With r2SCAN, we obtain for trigonal AlGa<sub>2</sub>N<sub>2</sub>As (P3m1) (at 2 gigapascals) a lattice parameter along the a axis of 3.386 angstrom, a c of 17.03 angstrom, a ρ<sub>calc</sub> of 5.291 g cm⁻³, a mean NN distance of 2.012 angstrom, a smallest first-neighbour distance of gallium of 1.945 angstrom and a d<sub>max</sub> from Ga to its first coordination shell of 2.028 angstrom.
Calculations on CsKBiF6 (P3m1) with PBEsol yield a lattice parameter along the a axis of 6.348 angstrom, a c of 4.786 angstrom, a ρ<sub>calc</sub> of 4.920 g cm⁻³ and a mean NN distance of 2.312 angstrom.
Calculations on tetragonal CrCo<sub>8</sub> intermetallic (I4/mmm) with PBEsol (remark: doubtful) yield a lattice parameter along the a axis of 7.341 angstrom, a c of 3.461 angstrom, a ρ<sub>calc</sub> of 9.322 g cm⁻³ and a mean NN distance of 2.446 angstrom.
With r2SCAN, we obtain for hexagonal tungsten mononitride (P-6m2) a lattice parameter along the a axis of 2.854 angstrom, a c of 2.906 angstrom, a ρ<sub>calc</sub> of 16.03 g cm⁻³, a mean NN distance of 2.197 angstrom and an average bond length from W to its 6 closest atoms of 2.197 angstrom. Experimentally, it has a = 2.893, c = 2.826 Å (hexagonal, WC type (Bh), possibly oxygen-containing) and a density of 15940 kg/m³ (hexagonal).
Calculations on Mg2RuIn (Imm2) with r2SCAN yield a lattice parameter along the a axis of 3.537 angstrom, a unit-cell parameter b of 4.420 angstrom, a c of 8.962 angstrom, a ρ<sub>calc</sub> of 6.269 g cm⁻³ and a mean NN distance of 2.772 angstrom.
With r2SCAN, we obtain for orthorhombic Sc<sub>9</sub>Hf<sub>2</sub>Zr intermetallic (Immm) (uniaxially strained by -1.5% along [010]) a lattice parameter along the a axis of 4.626 angstrom, a unit-cell parameter b of 8.904 angstrom, a c of 13.89 angstrom, a ρ<sub>calc</sub> of 4.951 g cm⁻³, a mean NN distance of 3.203 angstrom and a smallest first-neighbour distance of hafnium of 3.207 angstrom.
Calculations on Lu2CCl2 (R-3m) (at 4.5 GPa) with r²SCAN+D3(BJ) yield a lattice parameter along the a axis of 3.525 angstrom, a c of 25.83 angstrom, a ρ<sub>calc</sub> of 7.758 g cm⁻³, a mean NN distance of 2.505 angstrom, a smallest first-neighbour distance of carbon of 2.406 angstrom and a d<sub>max</sub> from C to its first coordination shell of 2.406 angstrom. Experiment gives Lu2CCl2 (3-layer polytype, R-3m) at ambient pressure a = 3.602, c = 27.16 Å (X-ray diffraction).
With r2SCAN, we obtain for tetragonal Cd<sub>3</sub>Hg<sub>2</sub>Te<sub>5</sub> (cadmium mercury telluride) (I-4m2) a lattice parameter along the a axis of 4.652 angstrom, a c of 32.69 angstrom, a ρ<sub>calc</sub> of 6.463 g cm⁻³ and a mean NN distance of 2.841 angstrom.
With HSE06, we obtain for rhombohedral CdZn<sub>3</sub>Se<sub>4</sub> (cadmium zinc selenide) (R3m) (biaxially strained by -2.4% in the (11-20) plane) a lattice parameter along the a axis of 4.049 angstrom, a c of 39.49 angstrom, a ρ<sub>calc</sub> of 5.430 g cm⁻³, a mean NN distance of 2.456 angstrom, a smallest first-neighbour distance of cadmium of 2.580 angstrom and a d<sub>max</sub> from Cd to its first coordination shell of 2.610 angstrom.
With r2SCAN, we obtain for In4BiSb3 (P-43m) a lattice parameter along the a axis of 6.608 angstrom, a ρ<sub>calc</sub> of 5.949 g cm⁻³, a mean NN distance of 2.855 angstrom, a smallest first-neighbour distance of bismuth of 2.898 angstrom and a d<sub>max</sub> from Bi to its first coordination shell of 2.898 angstrom.
Calculations on chalcopyrite CuAlSe2 (I-42d) with r2SCAN yield a lattice parameter along the a axis of 5.595 angstrom, a c of 11.04 angstrom, a ρ<sub>calc</sub> of 4.773 g cm⁻³, a mean NN distance of 2.408 angstrom, a smallest first-neighbour distance of copper of 2.421 angstrom and a d<sub>max</sub> from Cu to its first coordination shell of 2.421 angstrom. In experiments on CuAlSe2 (I-42d), a = 5.617, c = 10.92 Å (chalcopyrite, 298 K) and the density is 4.7 g/cm³ (chalcopyrite).
With r2SCAN, we obtain for tetragonal NaZnAsO<sub>4</sub> (sodium zinc arsenate) (I-4) a lattice parameter along the a axis of 5.083 angstrom, a c of 7.704 angstrom, a ρ<sub>calc</sub> of 3.792 g cm⁻³ and a mean NN distance of 1.826 angstrom.
With r2SCAN, we obtain for tetragonal SrRhGe<sub>3</sub> (strontium rhodium germanide) (I4mm) (at 7.5 gigapascals) a lattice parameter along the a axis of 4.343 angstrom, a c of 9.931 angstrom, a ρ<sub>calc</sub> of 7.239 g cm⁻³, a mean NN distance of 2.560 angstrom, a smallest first-neighbour distance of germanium of 2.377 angstrom and a d<sub>max</sub> from Ge to its first coordination shell of 2.653 angstrom.
With r2SCAN, we obtain for monoclinic Na<sub>2</sub>KPO<sub>3</sub>S (Cm) (biaxially strained by -0.5% in the (001) plane) a lattice parameter along the a axis of 7.634 angstrom, a unit-cell parameter b of 7.863 angstrom, a c of 5.488 angstrom, a ρ<sub>calc</sub> of 2.499 g cm⁻³, a mean NN distance of 1.946 angstrom and a smallest first-neighbour distance of oxygen of 1.534 angstrom.
With r2SCAN, we obtain for orthorhombic TiAg intermetallic (Pmma) (biaxially strained by +1.2% in the (010) plane) a lattice parameter along the a axis of 4.715 angstrom, a unit-cell parameter b of 2.867 angstrom, a c of 5.131 angstrom, a ρ<sub>calc</sub> of 7.456 g cm⁻³, a mean NN distance of 2.867 angstrom and a smallest first-neighbour distance of silver of 2.867 angstrom.
Calculations on monoclinic As<sub>4</sub>Se<sub>5</sub> (P2<sub>1</sub>/m) (at 3 gigapascals) with r²SCAN+D3(BJ) yield a lattice parameter along the a axis of 7.171 angstrom, a unit-cell parameter b of 7.835 angstrom, a c of 8.032 angstrom, a ρ<sub>calc</sub> of 5.210 g cm⁻³, a mean NN distance of 2.387 angstrom and a smallest first-neighbour distance of arsenic of 2.378 angstrom.